* Hf4Cr3N7 [C2/m]: SevenNet-l3i5 (machine-learned potential) volume 10.6 A^3/atom
* FeCoGeSi [P2_1]: PET-OMat-S (machine-learned potential) lowest optical phonon frequency at Γ (imaginary shown as negative) 148.3 1/cm
* ordered Sn0.5Ge0.5O2 [I-4m2], +2.4% [001] uniaxial strain, lateral dimensions fixed: PBE mean distance to the closest neighbouring atom 1.961 angstrom, shortest bond length from Ge to its first coordination sphere 1.906 angstrom, longest Ge bond length in the first coordination shell 1.998 angstrom
* Zr3CN2 [P-3m1], +0.75% biaxial strain in the (11-20) plane: PBEsol out-of-plane strain normal to (11-20) -0.464 %
* Ba2HfPbO6 [P4/mmm], uniaxial [001] strain of -1.2%: PET-OMAD-S+D3(BJ) (machine-learned potential) energy relative to the unstrained structure 1.688 meV/atom, tension-positive uniaxial stress -3.139 GPa
* WSeTe, sheet, uniaxial strain ε_xx = +0.75%, x ∥ shortest lattice vector: HSE06@PBE (remark: doubtful) EA 3.51 eV
* RbTlMg2F6 [P4/mmm]: PET-MAD-S 1.6 (machine-learned potential) volume 13.4 A^3/atom
* α-stannous oxide [P4/nmm]: vdW-DF (remark: doubtful: it relaxed to a cell whose proportions differ from the given one's by over 8%) E − E(Cmce) -95.26 meV/atom
* FeNi5 [P-3m1], +2.4% [0001] uniaxial strain, lateral dimensions fixed: PET-OMat-S (machine-learned potential) energy relative to the unstrained structure 6.769 meV/atom, tension-positive uniaxial stress 8.031 GPa
* NiAg3 [Pm-3m]: PET-OMat-S (machine-learned potential) incompressibility 108 GPa
* CuGeP2 [I-42d]: PBE mass per unit volume 4.263 g/cm3, mean distance to the closest neighbouring atom 2.300 angstrom, unit-cell edge length a 5.390 angstrom, c-axis lattice parameter 10.63 angstrom, average distance from the Ge site to its 4 nearest neighbors 2.371 angstrom
* YMg3Si2 [P6/mmm]: PBEsol mass per unit volume 2.983 g/cm3, mean distance to the closest neighbouring atom 2.803 angstrom, unit-cell edge length a 5.724 angstrom, c-axis lattice parameter 4.277 angstrom, average distance from the Mg site to its 8 nearest neighbors 2.782 angstrom
* Mo6CoIr [Pm-3], ε_biax = +1.5% in the (111) plane: PBE calculated bandgap energy 0.00 eV
* ice VIII (water): HSE06@PBE calculated minimum direct energy gap 7.538 eV; vs measured: H2O (ice, P63/mmc): optical gap = 7.4 eV (ultraviolet absorption edge)
* ilmenite-type magnesium metastannate [R-3]: LDA lowest optical phonon frequency at Γ (imaginary shown as negative) 158.8 1/cm, ⟨ε_∞⟩ 3.808, long-wavelength index of refraction (isotropic average) 1.951, optical anisotropy Δn (n_e − n_o) -0.091
* GeSi2 [C2/m], uniaxial [100] strain of +3.6%: PBEsol energy relative to the unstrained structure 13.06 meV/atom, tension-positive uniaxial stress 5.506 GPa
* Zr2TaTiSi4 [Pm]: revPBE calculated bandgap energy 0.00 eV
* La2ScAlO6 [R-3], ε_biax = -1.6% in the (0001) plane: SevenNet-0 (machine-learned potential) volume 12.1 A^3/atom
* NbAlN2 [P3m1], under an applied pressure of 12 GPa: PBEsol unit-cell edge length a 3.069 angstrom, c-axis lattice parameter 5.512 angstrom, mass per unit volume 5.464 g/cm3, mean distance to the closest neighbouring atom 1.908 angstrom
* BaSrZrSnO6 [I-4]: HSE06@PBE calculated minimum direct energy gap 5.604 eV
* AlN [F-43m]: GW (G0W0@PBE) calculated minimum direct energy gap 5.562 eV; vs measured: AlN (F-43m): smallest direct gap = 5.93 eV (film, spectroscopic ellipsometry)
* CeLaOs4 [F-43m]: PBE (remark: doubtful) DOS within ~0.2 eV of E_F 0.896 states/eV per atom
* Zr3WRu2Si3 [Amm2], ε_biax = +3% in the (001) plane: PBE DOS within ~0.2 eV of E_F 0.432 states/eV per atom, energy relative to the unstrained structure 28.97 meV/atom, average in-plane stress (tensile positive) 8.966 GPa
* Sn2GeSiO8 [Pmmm]: PBE (remark: doubtful: it includes the strain energy of another functional's geometry) ΔE_f -1.71 eV/atom